Simulation summary

monoclinic MnPS3 (C2/m); HSE06+D3 (remark: D3 may have made this false); calculated band gap: 2.88 eV [expt.: optical gap 2.94 eV (with localised transitions between d levels at lower energies, at 5 K)]
orthorhombic CaSiN2 (Pbca); rev-vdW-DF2; calculated band gap: 3.50 eV [expt.: optical gap 4.5 eV (at an unstated temperature, by diffuse reflectance)]
cubic YbAs (Fm-3m); B3LYP; calculated band gap: 0.00 eV [expt.: band gap 0 eV (a metal, no gap)]
monoclinic Sr2InNbO6 (P21/c); r2SCANh; calculated band gap: 5.15 eV
ferroelectric SrBi2Nb2O9, based on the r2SCAN crystal structure; LC-ωPBE; calculated band gap: 8.73 eV [expt.: band gap 3.43 eV (orthorhombic)]
rhombohedral SbAs (R3m); HSE06, corrected for spin-orbit coupling; calculated band gap: 0.00 eV [expt.: band gap 0 eV (metallic, no gap)]
orthorhombic BiCu3S3 (P212121), based on the r2SCAN crystal structure; an optimally tuned hybrid with spin-orbit coupling; calculated band gap: 1.39 eV [expt.: optical gap 1.45 eV (approximate value)]
Ga4SnSe7 (Pc), on the r2SCAN+rVV10 structure; CAM-B3LYP; calculated band gap: 5.15 eV [expt.: band gap 2.55 eV]
GdFeO3-type YTiO3; B3LYP; calculated band gap: 2.39 eV [expt.: band gap 1.0 eV (Mott gap, approximate)]
monoclinic Pr2Te4O11 (C2/c), based on the r2SCAN crystal structure; HSE06 (remark: 4f levels left out); calculated band gap: 4.63 eV
6H-B phase of Ba3NiSb2O9; PBE0; calculated band gap: 3.26 eV
brucite Mg(OH)2 (P-3m1); HSEsol; calculated band gap: 6.35 eV
rock-salt CrN (Fm-3m); PBE0; calculated band gap: 2.12 eV
wurtzite AlN (P63mc), based on the r2SCAN crystal structure; PBE0; calculated band gap: 6.33 eV [expt.: band gap 6.2 eV (wurtzite, 300 K, direct)]
orthorhombic Ba3ThSe7 (Imm2); HSE06; calculated band gap: 1.86 eV
orthorhombic LiMgVO4 (Cmcm); PBE+D3; calculated band gap: 3.36 eV [expt.: band gap 3.43 eV (powder, UV-Vis diffuse reflectance)]
perovskite SmScO3; PBE0 (remark: 4f levels left out); calculated band gap: 7.02 eV [expt.: SmScO3 (Pnma): band gap 5.55 eV (film, ellipsometry)]
tetragonal LaCuOSe (P4/nmm); HSE06; calculated band gap: 2.69 eV [expt.: band gap 2.8 eV (ZrCuSiAs type)]
alpha-NaVO3 (C2/c); BEEF-vdW; calculated band gap: 3.19 eV [expt.: band gap 3.1 eV (powder, 295 K, diffuse reflectance)]
hexagonal YAlO3 (P63/mmc), on the r2SCAN structure; G0W0 from r2SCAN; calculated band gap: 6.22 eV
alpha-K2Hg3Sn2S8; HSE06; calculated band gap: 2.44 eV [expt.: band gap 2.39 eV (α, orthorhombic)]
triclinic La4Cu6MnS10 (P-1), based on the r2SCAN crystal structure; PBEsol-1/2; calculated band gap: 2.15 eV
tetragonal EuSe2 (I4/mcm); HSEsol; calculated band gap: 0.62 eV
gamma-CuI (F-43m); r2SCAN, corrected for spin-orbit coupling; calculated band gap: 1.52 eV [expt.: band gap 3.0 eV]
rock-salt CaTe (Fm-3m), on the r2SCAN+rVV10 structure; an optimally tuned hybrid with spin-orbit coupling; calculated band gap: 2.62 eV [expt.: optical gap 4.1 eV]
monoclinic GaBr3 (P21/c); r2SCAN0; calculated band gap: 5.74 eV
CaV2O6 (C2/m); HSE06+D3; calculated band gap: 4.61 eV
rock-salt SnTe; HSEsol; calculated band gap: 0.07 eV [expt.: band gap 0.18 eV]
HoN (Fm-3m), on the r2SCAN structure; HSE06 (remark: 4f levels left out); calculated band gap: 0.89 eV [expt.: HoN (Fm-3m): smallest direct gap 1.48 eV (film, optical spectroscopy)]
orthorhombic Ba2BiInS5 (Cmc21); r2SCAN0; calculated band gap: 3.23 eV [expt.: band gap 1.55 eV]
rhombohedral ReCl3 (R-3m); B3LYP (remark: it relaxed far from the starting structure); calculated band gap: 2.29 eV
monoclinic KInSe2 (C2/c), based on the r²SCAN-rVV10 crystal structure; G0W0 from r2SCAN; calculated band gap: 3.14 eV [expt.: KInSe2 (C2/c): optical gap 2.71 eV (at an unstated temperature, from a Tauc plot of absorption, on a film)]